Simulation summary

compound, symmetry, system, theory, result, measured
LiCaP, Pnma, -, r2SCANh, formation energy per atom -1.2 eV/atom, -
ThSiO4, I4_1/a, -, PBE0, average volume per atom 12 Å³ per atom, ThSiO4 (I41/amd): volume 13.39 Å³/atom (diffraction)
CaCrF4, I4/mcm, -, DFT (PBE), average volume per atom 14 Å³ per atom, -
LiSrF3, Pm-3m, -, r2SCAN meta-GGA, rigidity modulus 57.1 GPa; elastic modulus 141 GPa, -
InOs2O6, P4_2/mnm, -, r2SCAN meta-GGA, maximum magnetic moment on an individual atom 0.90 μB; μ_0M_s 0.00 T; magnitude of the spin polarisation P at the Fermi energy 0.0 %; FM stabilisation energy against the most favourable competing order -122 meV per magnetic atom, -
BeV2O4, Fd-3m, -, DFT (PBE), D_calc 4.66 g/cm3; formation energy with respect to competing phases 32 meV atom⁻¹; E_coh per atom 6.23 eV/atom; DOS at the Fermi level 0.38 per eV per atom, -
KMn2O3, Cmc2_1, -, r2SCAN+U, formation energy per atom -1.9 eV/atom, -
KFeF4, Cmcm, -, HSE06 hybrid DFT, maximum magnetic moment on an individual atom 4.06 μB; μ_0M_s 0.00 T; FM stabilisation energy against the most favourable competing order -85 meV per magnetic atom, -
beta-Al2TiO5, Cmcm, -, HSE06 hybrid DFT, theoretical band gap Eg 4.8 eV, -
Ba2TiO4, I4/mmm, -, HSE06 hybrid DFT, "theoretical smallest direct band-gap energy Eg,dir 3.48 eV", -
Nowotny–Juza LiZnP, -, -, "HSE06, on r2SCAN+rVV10's cells", HSE06 bandgap shift for an in-plane strain of +1% -96 meV, -
CsEuBr2Cl, Pnma, -, r2SCAN+rVV10, rigidity modulus 9 GPa; elastic modulus 23 GPa, -
CrO, P4_2/mmc, -, HSE06 hybrid DFT, maximum magnetic moment on an individual atom 2.89 μB; μ_0M_s 0.00 T, -
Zn2B2O5, P-1, no spin, r2SCAN meta-GGA, D_calc 4.45 g/cm3; E_coh per atom 5.44 eV/atom, -
BaSiO3, Pnma, -, DFT (PBE), D_calc 4.26 g/cm3; formation energy with respect to competing phases 30 meV atom⁻¹; E_coh per atom 6.13 eV/atom, "BaSiO3 (orthorhombic, P212121): density 4.399 g/cm³ (298 K)"
ZrPtH, P4/nmm, -, r2SCAN meta-GGA, formation energy per atom -0.9 eV/atom, -